First-principles data

| Crystal | Symmetry | Case | Method | Remark | Result | experiment |
|---|---|---|---|---|---|---|
| monoclinic InSe | C2/m | +0.75% biaxial strain in the (010) plane | PET-OMAD-S+D3(BJ) (machine-learned potential) | without LO-TO splitting | maximum zone-center phonon frequency (no LO-TO splitting) 215 cm⁻¹ | unstrained InSe (γ (3R), R3m): highest zone-centre phonon 225 cm⁻¹ (single crystal, A1 nonpolar mode, Raman scattering) |
| MoReS3Te | P3m1 | -1.5% biaxial strain in the (0001) plane | r2SCAN | - | D(E) averaged from about 0.2 eV below to about 0.2 eV above EF 0.293 states/eV per atom | - |
| MnFe₂Pt₂Ni₇ | #47 | - | LDA | - | net spin moment 1.18 μB per atom | - |
| ScIn₂GaO₆ | #146 | - | RPBE | - | theoretical energy band gap 2.53 eV | - |
| Ga₅AlP₆ | #8 | - | HSE06@PBE | - | theoretical energy band gap 2.23 eV | - |
| InB₂N₂P | #156 | - | MACE-MPA-0 (machine-learned potential) | without LO-TO splitting | maximum zone-center phonon frequency (no LO-TO splitting) 1060 cm⁻¹ | - |
| WMoS₂Se₂ | #187 | - | LDA | - | electron effective mass 0.60 m0 | - |
| WSiC2 | I-42d | -2% biaxial strain in the (001) plane | r2SCAN | - | theoretical energy band gap 0.00 eV | - |
| B₆AlSb₇ | #8 | - | PBE | - | theoretical energy band gap 0.22 eV | - |
| BaZrIn₆ | #123 | +2% uniaxial deformation along [001] | PBEsol | - | average strain perpendicular to the loading direction -0.569 % | - |
| tantalum disulfide (TaS₂) | - | freestanding sheet, biaxially strained in plane by +0.8% | BLYP | without LO-TO splitting | maximum zone-center phonon frequency (no LO-TO splitting) 345 cm⁻¹ | - |
| ZnSnO₂ | #107 | - | PBE | - | theoretical energy band gap 1.12 eV | - |
| GdPt2AgZn2 | Imm2 | -2.4% biaxial strain in the (001) plane | PET-OMat-S (machine-learned potential) | - | V/N 17.2 Å³ per atom | - |
| Ga₄PAsSb₂ | #1 | +0.75% uniaxial deformation along [100] | PBE | - | unit-cell edge length a 7.297 Å; cell length b 8.379 Å; unit-cell edge length c 8.385 Å; volumetric mass density 5.003 g/cm^3; mean nearest-neighbour (NN) spacing 2.497 Å; d_min(Ga–first shell) 2.410 Å | - |
| FeZn13 | C2/m | +2% biaxial strain in the (001) plane | MACE-MPA-0 (machine-learned potential) | - | V/N 14.8 Å³ per atom | unstrained FeZn13 (C2/m): volume 14.66 Å³/atom (293 K, diffraction) |
| calcium copper oxychloride (Ca₂CuO₂Cl₂) | #139 | biaxial ε∥ = +2.4%, (001) plane | PBE+D4 | - | D(E) averaged from about 0.2 eV below to about 0.2 eV above EF 0.145 states/eV per atom | - |
| In₆N₅P | #156 | biaxial ε∥ = +0.8%, (0001) plane | LDA | - | D(E) averaged from about 0.4 eV below to about 0.4 eV above EF 0.065 states/eV per atom | - |
| Sb2Se3 | Pnma | -1.5% uniaxial strain along [001] | PBE+D3(BJ) | - | hole eff. mass (directional harmonic avg.) 0.383 m0; strain energy Es 0.928 meV/atom; uniaxial stress (tension positive) -0.730 GPa | - |
| Re13FeB6 | P3m1 | - | PBE | - | largest local magnetic moment (spin contribution) 1.210 μB | - |
| Cd₃HgSTe₃ | #6 | - | PBEsol | - | Voigt–Reuss–Hill shear modulus 13.74 GPa; Young's modulus E in the Hill approximation 37.40 GPa; Poisson's ratio νH in the Hill approximation 0.361; vL (polycrystal) 3.175 km/s; vt (polycrystal) 1.482 km/s; θD from elastic constants 157.1 K | - |
| GePbCSn | #25 | - | PET-OMat-S (machine-learned potential) | - | Voigt–Reuss–Hill shear modulus 18.53 GPa; Young's modulus E in the Hill approximation 49.55 GPa; Poisson's ratio νH in the Hill approximation 0.337; vL (polycrystal) 3.291 km/s; vt (polycrystal) 1.631 km/s; θD from elastic constants 187.7 K | - |
| Mo₃CrN₄ | #187 | (0001) plane strained biaxially by +1.6%, remaining dimensions unchanged | optB88-vdW | - | D(E) averaged from about 0.2 eV below to about 0.2 eV above EF 0.546 states/eV per atom | - |
| Ni₃Cu₃InBi | #6 | biaxial ε∥ = +0.5%, (001) plane | LDA | - | D(E) averaged from about 0.2 eV below to about 0.2 eV above EF 0.528 states/eV per atom; strain energy Es 0.396 meV/atom; mean in-plane stress σ∥ (positive = tensile) 0.976 GPa | - |
| SrSnS₂ | #25 | - | PBEsol | - | V/N 25.5 Å³ per atom | - |
| Sc2Ge2Te5 | P-3m1 | - | rev-vdW-DF2 | - | V/N 28.5 Å³ per atom | - |
| La₃AlO₆ | #156 | - | SevenNet-0 (machine-learned potential) | without LO-TO splitting | maximum zone-center phonon frequency (no LO-TO splitting) 690 cm⁻¹ | - |
| Ag₂AlBC₂ | #187 | - | PBEsol | - | V/N 11.9 Å³ per atom | - |
| Cu2GaAlO4 | P-3m1 | -1.2% biaxial strain in the (0001) plane | PBEsol | - | V/N 10.2 Å³ per atom | - |
| titanium dibromide (TiBr₂) | - | freestanding sheet | r2SCAN | - | hole eff. mass (directional harmonic avg.) 2.175 m0 | - |
| rutile germanium dioxide | - | biaxial ε∥ = +2.4%, (001) plane | PET-OMAD-S (machine-learned potential) | - | strain energy Es 11.04 meV/atom; mean in-plane stress σ∥ (positive = tensile) 7.305 GPa | - |
| HfSnGe2O8 | I-4 | - | MACE-MPA-0 (machine-learned potential) | - | V/N 10.6 Å³ per atom | - |
| Sr₂SmIn | #225 | - | PBE | - | ΔEf -0.09 eV/atom | - |